At the DFT-PBE level, cubic Fe3NRh (Pm-3m, no. 221) (+1.6% (111) biaxial strain) shows a magnetic moment per atom of 1.50 μB/atom. Experiment gives unstrained Fe3NRh (Pm-3m) a net moment of 1.66 μB/atom (from the saturation magnetisation).
At the DFT-r2SCAN level, CsTiBr3 (P63/mmc) (remark: doubtful: the k-mesh, or the interpolation on it, may be too coarse) shows a magnetic moment per atom of 0.40 μB/atom.
According to DFT-PBEsol, rhombohedral Fe3Y (R-3m, no. 166) has a magnetic moment per atom of 1.20 μB/atom. In the lab, it shows a saturation moment per atom of 1.25 μB.
According to DFT-PBEsol, tetragonal Fe6NiPt (P4/mmm, no. 123) (-1% (001) biaxial strain) has a magnetic moment per atom of 2.10 μB/atom.
According to DFT-PBEsol, TaVSe5 (P2/m) has a magnetic moment per atom of 0.08 μB/atom.
According to PBE+D3(BJ), trigonal ReS8TiW2 (P3m1, no. 156) has a magnetic moment per atom of 0.03 μB/atom.
At the DFT-r2SCAN level, orthorhombic Co3Fe4Ni (Cmmm, no. 65) (+0.75% strain applied along the [010] axis) shows a magnetic moment per atom of 2.29 μB/atom.
According to DFT-PBEsol, CuGa2O4 (Fd-3m) (on the lattice of MnGa2O4) has a magnetic moment per atom of 0.00 μB/atom.
At the LDA+U level, orthorhombic CoMgO2 (Pmc2_1, no. 26) (-2.25% (001) biaxial strain) shows a magnetic moment per atom of 0.00 μB/atom.
According to vdW-DF-C09, rhombohedral AgCoMn2Sb2 (R3m, no. 160) (-3% strain applied along the [11-20] axis) has a magnetic moment per atom of 1.34 μB/atom.
According to rev-vdW-DF2, monoclinic As2CrNiSe6 (C2, no. 5) has a magnetic moment per atom of 0.20 μB/atom.
According to PBE+D3(BJ), hexagonal ReS2Se2V (P-6m2, no. 187) has a magnetic moment per atom of 0.18 μB/atom.
According to WC, FeCoPdNi (Pmmm) has a magnetic moment per atom of 1.38 μB/atom. Experimentally, FeCoPdNi (alloy, Fm-3m) has a saturation moment per atom of 1.453 μB (50 K, isothermal magnetization).
At the RPBE level, rhombohedral Co3GePtS2 (R-3m, no. 166) shows a magnetic moment per atom of 0.41 μB/atom.
According to DFT-PBEsol, rhombohedral Bi2FeO6Sc (R3, no. 146) (+1% (0001) biaxial strain, out-of-plane dimension fixed) has a magnetic moment per atom of 0.50 μB/atom.
According to PBE+U, trigonal Ca2O9Ta2V2 (P-3c1, no. 165) has a magnetic moment per atom of 0.00 μB/atom.